Calculated properties

With GW (G0W0 from PBE), we obtain for InAlN2 in P3m1 (-1% uniaxial strain along [0001]) a calculated direct gap E<sub>g</sub>,dir of 1.997 eV. In experiments on Al0.5In0.5N (alloy, wurtzite, P63mc), the optical gap is 2.56 eV (film, sputtered on sapphire, degenerate n-type 10^20-10^21 cm-3, Burstein-Moss shifted).
With HSE06@PBE, we obtain for InAlPAs in R3m, #160 a calculated direct gap E<sub>g</sub>,dir of 1.973 eV.
Calculations on SiGe<sub>3</sub>C<sub>4</sub> in P-43m, #215 (+1.5% (111) biaxial strain) with DFT (PBEsol) yield a calculated direct gap E<sub>g</sub>,dir of 1.550 eV.
With DFT (PBEsol), we obtain for LiNbN2 in R-3m a calculated direct gap E<sub>g</sub>,dir of 1.353 eV.
Calculations on willemite-II Si<sub>3</sub>N<sub>4</sub> with SCAN yield a calculated direct gap E<sub>g</sub>,dir of 4.808 eV. In the lab, Si3N4 (cubic spinel, Fd-3m) shows a band gap of 4.8 eV (powder, soft X-ray absorption and emission spectroscopy).
With PBE0@PBE, we obtain for ZrSn<sub>3</sub>Se<sub>8</sub> in P-3m1, #164 (+1.5% (0001) biaxial strain) a calculated direct gap E<sub>g</sub>,dir of 1.678 eV.
Calculations on Cd<sub>2</sub>PI in R3m, #160 (-0.5% (0001) biaxial strain) with r2SCAN+rVV10 yield a calculated direct gap E<sub>g</sub>,dir of 0.400 eV.
Calculations on α-MgCl<sub>2</sub> (+2.4% (0001) biaxial strain) with HSE06@PBE yield a calculated direct gap E<sub>g</sub>,dir of 6.610 eV. In experiments on unstrained MgCl2 (R-3m), the band gap is 9.2 eV.
Calculations on MoWO<sub>6</sub> in P4/mmm, #123 (+1.5% (001) biaxial strain) with DFT (r2SCAN) yield a calculated direct gap E<sub>g</sub>,dir of 0.434 eV.
With DFT (r2SCAN), we obtain for fluorite-type SrCl2 in Fm-3m a calculated direct gap E<sub>g</sub>,dir of 5.994 eV. When it is measured, the band gap is 7.5 eV (Cl K and L2).
With PBE0@PBE, we obtain for W<sub>4</sub>Se<sub>5</sub>Te<sub>3</sub> in P3m1, #156 a calculated direct gap E<sub>g</sub>,dir of 2.024 eV.
With hybrid DFT (HSE06), we obtain for WMoTe<sub>4</sub> in P-6m2, #187 a calculated direct gap E<sub>g</sub>,dir of 1.403 eV.
Calculations on LiNaO in P4/nmm (-2.4% biaxial strain in the (001) plane, other dimensions held) with GW (G0W0 from LDA) yield a calculated direct gap E<sub>g</sub>,dir of 6.371 eV.
Calculations on In<sub>3</sub>GaAl<sub>2</sub>P<sub>6</sub> in P3m1, #156 (under +1.12% shear between [11-20] and [0001]) with DFT (LDA) yield a calculated direct gap E<sub>g</sub>,dir of 0.747 eV.
Calculations on SrAl<sub>2</sub>TiO<sub>6</sub> in R32, #155 (pressurized to 7.5 GPa) with GW (G0W0 from PBE) yield a calculated direct gap E<sub>g</sub>,dir of 3.461 eV.
Calculations on Hf<sub>2</sub>ZrS<sub>6</sub> in P-3m1, #164 with GW (G0W0 from PBE) yield a calculated direct gap E<sub>g</sub>,dir of 2.563 eV.
With DFT (PBEsol), we obtain for stannite Cu2CdSiTe4 in I-42m (at 4 GPa) a calculated direct gap E<sub>g</sub>,dir of 0.579 eV.
Calculations on a two-dimensional structure of P<sub>2</sub>Se<sub>3</sub> (in-plane uniaxial ε = +2%, ⊥ shortest lattice translation) with HSEsol yield a calculated direct gap E<sub>g</sub>,dir of 2.838 eV.
With r2SCAN+rVV10, we obtain for GaB<sub>2</sub>N<sub>2</sub>P in Amm2, #38 (using the AlB<sub>2</sub>N<sub>2</sub>P cell parameters) a calculated direct gap E<sub>g</sub>,dir of 1.250 eV.
Calculations on InS in P63/mmc with GW (G0W0 from PBE) yield a calculated direct gap E<sub>g</sub>,dir of 1.480 eV. Experimentally, InS (Pnnm) has a smallest direct gap of 2.44 eV (single crystal, 300 K, optical measurements).
With DFT (r2SCAN), we obtain for InGa<sub>2</sub>Sb<sub>3</sub> in C222, #21 (remark: doubtful: the gap is so narrow that the bands may be crossed or inverted) a calculated direct gap E<sub>g</sub>,dir of 0.111 eV.
With DFT (LDA), we obtain for Ge<sub>2</sub>Bi<sub>2</sub>Te<sub>5</sub> in Cm, #8 (-0.8% (001) biaxial strain) (remark: doubtful: the gap is so narrow that the bands may be crossed or inverted) a calculated direct gap E<sub>g</sub>,dir of 0.198 eV.
With DFT (r2SCAN), we obtain for Sc<sub>3</sub>GaAs<sub>4</sub> in P3m1, #156 (remark: doubtful: the gap is so narrow that the bands may be crossed or inverted) a calculated direct gap E<sub>g</sub>,dir of 0.111 eV.
Calculations on SnSi<sub>3</sub>O<sub>8</sub> in C2/m, #12 (+1% equibiaxial strain in (100), other strain components zero) with DFT (PBE) yield a calculated direct gap E<sub>g</sub>,dir of 2.775 eV.
Calculations on SnPtS2Se2 in Pm with HSEsol yield a calculated direct gap E<sub>g</sub>,dir of 1.083 eV.
With DFT (LDA), we obtain for InAl<sub>2</sub>BP<sub>4</sub> in P3m1, #156 (uniaxial strain ∥ [0001]: -0.75%) (remark: doubtful: the gap is so narrow that the bands may be crossed or inverted) a calculated direct gap E<sub>g</sub>,dir of 0.114 eV.
Calculations on GeSi<sub>2</sub>O<sub>6</sub> in C2, #5 (uniaxial strain ∥ [001]: +1%) with HSE06@PBE yield a calculated direct gap E<sub>g</sub>,dir of 6.840 eV.
With DFT (PBEsol), we obtain for SnGa<sub>2</sub>O<sub>4</sub> in Ama2, #40 (under +2.25% shear between [001] and [100]) a calculated direct gap E<sub>g</sub>,dir of 3.001 eV.
With HSE06@PBE, we obtain for BAl<sub>3</sub>As<sub>4</sub> in Amm2, #38 (+3% equibiaxial strain in (100), other strain components zero) a calculated direct gap E<sub>g</sub>,dir of 0.900 eV.
Calculations on Ca<sub>2</sub>HgGa<sub>2</sub>O<sub>6</sub> in R-3m, #166 with HSE06@PBE yield a calculated direct gap E<sub>g</sub>,dir of 2.125 eV.
Calculations on a two-dimensional structure of SnGeSe<sub>2</sub> with HSEsol yield a calculated direct gap E<sub>g</sub>,dir of 1.686 eV.
With DFT (PBE), we obtain for Cd<sub>4</sub>HgZnS<sub>6</sub> in Cm, #8 (pressurized to 1 GPa) a calculated direct gap E<sub>g</sub>,dir of 0.825 eV.